Crystal & Space group & measured & Functional & Remark & Result \\
\hline
K2VO2(PO4) & P21/c & volume 16.20 Å³/atom (296 K, diffraction) & r²SCAN & - & volume 16.2 Å³/atom \\
Σ = 5 (310) CSL boundary in Al with Ag and Mg segregants & - & - & our DFT code (PBE) & - & boundary energy 0.014 J/m²; work of separation 1.66 J/m²; segregation energy -0.381 eV per solute \\
PbMgY & I4/mmm, #139 & - & PBE & - & volume 26.7 Å³/atom \\
chalcopyrite CuGaS2 & I-42d & - & HSE06+D3 & - & formation energy -0.73 eV/atom \\
Cd dissolved in Cu at 415°C under −0.8 GPa & - & - & PBEsol & positive pressure is hydrostatic tension & exchange barrier 0.451 eV \\
potassium scandium molybdate & P-3m1, #164 & - & r²SCAN & - & net magnetic moment 0.00 μB/atom \\
AcB3O6 & C2/c & - & r²SCAN & - & net magnetic moment 0.00 μB/atom \\
Tm2(CN2)3 & C2/m & - & r²SCAN & 4f moments left out & net magnetic moment 0.00 μB/atom \\
IrLaSi (110) surface & P2_13, #198 & - & RPBE & - & adsorption energy of whole N2 in RPBE -0.45 eV; energy of N2's fragments side by side in RPBE -0.57 eV \\
rhombohedral lanthanum cobalt oxide & - & formation enthalpy -1232 kJ/mol (powder, 298.15 K, acid solution calorimetry) & r²SCAN & - & formation energy -2.54 eV/atom \\
SnGaSrH & P3m1, #156 & - & r2SCAN, with faces that a learned potential relaxed and DFT didn't & - & formation energy of a 5 nm particle, from slabs that a learned potential relaxed and DFT didn't -0.408 eV per atom \\
Ag4Pt17Ge3 & P-1, #2 & - & r²SCAN & - & net magnetic moment 0.00 μB/atom \\
InNiLu2 & Cmcm, #63 & - & r²SCAN & - & volume 21.9 Å³/atom \\
ZnCdSe2 on GaInAs2 (ε = +0.25%) with cation-first stacking & - & - & VASP (PBE) & positive if it keeps its carrier in the second material & valence band offset 0.964 eV \\
Ni7Mo2Li & C2/m, #12 & - & r²SCAN & - & volume 11.6 Å³/atom \\
Nb2Ta3As4 & Cm, #8 & - & r²SCAN & - & volume 18.7 Å³/atom \\
zircon-type scandium vanadate & - & - & r²SCAN & - & net magnetic moment 0.00 μB/atom \\
Sn recoil in AlP under +1.5% strain & - & - & VASP (LDA) & - & least electron energy that displaces 490 keV; energy of the Frenkel pair 7.27 eV; barrier against return 0.374 eV; pair's relaxation volume 0.868 Å³ \\
CaRu2As2 & I4/mmm & - & r2SCAN+rVV10 & - & density 7.29 g/cm³; energy above competing phases -73 meV/atom; cohesive energy 5.08 eV/atom; states at Fermi level 0.27 per eV per atom \\
HfN on 1.8 nm HfO2 and 0.5 nm SiO2, cap plane with 1 Sr, oxygen plane with 2 N & - & - & drift-diffusion with the PBEsol/HSE06 barrier & - & threshold voltage 0.152 V \\
lutetium tellurate & P321, #150 & - & r²SCAN & - & volume 13.1 Å³/atom \\
Sn2MgY2 & P4/mbm, #127 & - & r²SCAN & - & net magnetic moment 0.00 μB/atom \\
aluminum-doped 4H-SiC with a doping concentration of 10^18.9 cm⁻³, grown at 1525 °C and anion share 1 & - & - & HSE06 defect energies with charge correction & - & acceptor level 0.213 eV \\
rocksalt zinc(II) oxide & - & density 6.91 g/cm³ (rock salt); ZnO (adamantine, P63mc): band gap 3.3 eV (300 K) & PBE0 & - & calculated least direct gap 4.62 eV; density 6.93 g/cm³ \\
Re3Tl2Se6 & C2/c, #15 & - & r2SCANh & - & net magnetic moment 0.00 μB/atom \\
kieserite (MgSO4·H2O) & - & - & r2SCAN (on a learned potential's structures, which DFT didn't relax again where its forces were small, with any size correction from that potential's own relaxations) & - & migration barrier for Mg by vacancies in all three directions 1.68 eV \\
Mo3Nb2O13Cl2 & Pm, #6 & - & r2SCAN+rVV10 & - & formation energy -2.24 eV/atom \\
SnGaLiO4 & P4_122, #91 & - & HSE06 & - & calculated band gap 4.11 eV \\
hafnium nitride bromide & Pmmn, #59 & - & HSE06 & - & calculated least direct gap 3.23 eV \\
thallium(I) periodate & I4_1/a, #88 & - & r2SCAN+rVV10 & - & net magnetic moment 0.00 μB/atom \\
cadmium metagermanate ilmenite (0001) surface & - & - & r²SCAN & - & ionisation energy by the slab's functional 5.79 eV; electron affinity by the slab's functional 3.46 eV \\
mercury thiogallate (100) surface & I-4, #82 & - & HSE06, with the vacuum from r2SCAN+rVV10 & - & ionisation energy by HSE06 7.45 eV; electron affinity by HSE06 at the most stable face 4.66 eV \\